DFT results

According to PBEsol, Hf3SnSe2S6 (No. 12) (remark: doubtful: it includes the strain energy of another functional's geometry) has an energy of mixing ΔE_mix (reference states: Sn2SeS3 and Hf2SeS3, both in space group P-3m1) of 43.20 meV/atom.
According to HSE06@PBE, the ordered CdS0.8Se0.2 (11-20) surface (No. 160) (4.2 Å slab) has a calculated smallest valence-to-conduction band gap at the same k-point of 2.904 eV.
At the revPBE level, BaTiTe3 (No. 194) shows a N(E) within ~0.4 eV of EF of 0.466 states/eV per atom.
At the r2SCAN level, the ordered Hf0.5Ti0.5O2 (010) surface (No. 14) (9.5 Å slab) (remark: doubtful: it includes the strain energy of another functional's geometry) shows a surface energy of 1.16 J m-2.
At the r2SCAN level, the (001) surface of MoSi (P213) (7.3 Å film) (remark: doubtful: it includes the strain energy of another functional's geometry) shows a surface energy of 2.26 J m-2.
According to PBE+D3(BJ), a substitutional antimony impurity at the selenium site (Sb_Se) in ordered Ta0.5Nb0.5SeTe (No. 187) (sublattice concentration 1/8) has a unit-cell edge length a of 3.549 Å, a c of 13.03 Å, an average distance from the impurity site to the 3 nearest atoms of 2.805 Å and a relative variation of the volume per atom of 1.752 %.
According to PBEsol0, a neutral oxygen vacancy (V_O) (next to 5 Na and 1 Pb) in Na2PbO2 (sodium plumbite) (No. 19) (40 atoms/cell) (remark: doubtful) has a calculated largest gap near EF of 2.048 eV.
According to vdW-DF2, a nanosheet of TaS2 (tantalum disulfide) (No. 166) (4 ML) has a N(E) within ~0.2 eV of EF of 0.514 states/eV per atom.
According to LDA, Pb substituting for Sn (site 1 of 2) in Ni2CuSn (Amm2) (1 in 8) has a N(E) within ~0.4 eV of EF of 0.636 states/eV per atom.
According to PBE, a substitutional selenium impurity at the nitrogen site (Se_N) (next to 2 Hf and 4 Ti) in ordered Hf1.5Ti0.5CN (No. 99) (sublattice concentration 1/8) (remark: doubtful) has a substitution energy of 2.56 eV.
According to LDA, ordered Ta0.5Nb0.5C (No. 123) has a calculated Eg of 0.00 eV.
According to PBE+D3(BJ), a nanosheet of YCI (No. 12) (layer count 1) has a vacuum work function of 4.36 eV.
According to PBEsol, the orthorhombic palladium monogermanide (010) surface (3.6 Å slab) (remark: doubtful: it includes the strain energy of another functional's geometry) has a surface energy of 1.19 J m-2.
According to LDA, a nanosheet of NbMoS4 (No. 8) (layer count 1) has a N(E) within ~0.2 eV of EF of 0.495 states/eV per atom.
According to HSE06@PBE, the Ga2AsN (010) surface (No. 8) (10.7 Å slab) has an E_vac − E_VBM of 5.72 eV.
According to r2SCAN, I substituting for Te (next to 2 Cd and 4 Pb) in Pb4CdTe5 (I4/m) (1 in 20) has a unit-cell edge length a of 10.17 Å, a c of 6.526 Å, an average distance from the impurity site to the 6 nearest atoms of 3.397 Å and a relative variation of the volume per atom of 0.630 %.
At the PBE level, ordered Mg0.8Zn0.1Cd0.1O (No. 12) shows a crystallographic density Dx of 4.372 g/cm^3, an average nearest-neighbour interatomic distance of 2.103 Å, a unit-cell edge length a of 5.283 Å, a lattice constant b of 15.36 Å, a c of 5.283 Å and a β (conventional cell) of 109.4 °.
According to PBE, a neutral nitrogen vacancy (V_N) (site 2 of 8) in ordered Ge0.5Si2.5N4 (No. 6) (28 atoms/cell) has an average outward displacement of the defect's nearest neighbors of -0.094 Å and a largest displacement of a host atom of 0.436 Å.
According to PBE, the (001) surface of tetragonal CsO2 (I4/mmm) (7.1 Å film) has a surface energy of 0.12 J m-2.
According to PBEsol, the Ti3NbCN3 (010) surface (No. 8) (7.5 Å slab) has a surface energy of 3.12 J m-2.
At the MACE-MPA-0 (machine-learned potential) level, MnFeNi (No. 47) shows a bulk modulus B0 of 128 GPa.
According to rVV10, a neutral hydrogen interstitial defect (H_i) in 4H-tin diselenide (-3% biaxial (0001) strain, 24-atom supercell, Se-rich conditions) (remark: doubtful: it includes the strain energy of another functional's geometry) has an E_form of 0.61 eV.
At the HSE06 level, the (11-20) surface of Sn2GeSTe2 (P3m1) (4.2 Å film) shows a calculated smallest valence-to-conduction band gap at the same k-point of 1.662 eV.
According to PET-MAD-S 1.6 (machine-learned potential), ordered Sn0.2Ge0.8Se0.2Te0.8 (No. 160) has a volume per atom of 28.1 A^3/atom.
According to PBEsol, Zn substituting for Si (site 3 of 5) in W4GeSi7 (Amm2) (1 in 14) (remark: doubtful: it includes the strain energy of another functional's geometry) has a substitution energy of 0.80 eV.
According to LDA, a substitutional bromine impurity at the iodine site (Br_I) in alpha-titanium nitride iodide (sublattice concentration 1/8) (remark: doubtful: it includes the strain energy of another functional's geometry) has a substitution energy of -0.54 eV.
According to r²SCAN+D3(BJ), the Al3PAs2 (11-20) surface (No. 156) (7.9 Å slab) (remark: doubtful: it includes the strain energy of another functional's geometry) has a surface energy of 1.04 J m-2.
According to SevenNet-l3i5 (machine-learned potential), Cd3Mg2ZnTe6 (No. 157) has a Hill-averaged shear modulus GH of 12.18 GPa, a Hill-averaged Young's modulus of 32.84 GPa, a maximum zone-centre vibrational frequency of the computational cell of 219.9 1/cm, an energy of mixing ΔE_mix (reference states: CdZnTe2 and CdMgTe2, both in space group P3m1) of -0.723 meV/atom, a ν (Hill average) of 0.349 and a polycrystalline longitudinal sound velocity of 3.286 km s⁻¹.
At the r2SCAN level, the (10-10) surface of HfOs2 (P63/mmc) (9.0 Å film) (remark: doubtful: it includes the strain energy of another functional's geometry) shows a surface energy of 3.00 J m-2.
At the HSE06@PBE level, rock-salt RbCl (Fm-3m) shows a calculated Eg of 6.23 eV. Experiment gives it a band gap of 8.2 eV (NaCl type).
According to HSEsol, the (001) surface of cassiterite (tin dioxide) (4.9 Å slab) has a calculated Eg of 1.84 eV. When bulk SnO2 (P42/mnm) is measured, the band gap is 3.6 eV (300 K, optical).
At the PBE+D3(BJ) level, a nanosheet of ordered In0.5Ga0.5S (No. 160) (2 ML) (remark: doubtful) shows an E_vac − E_VBM of 5.78 eV.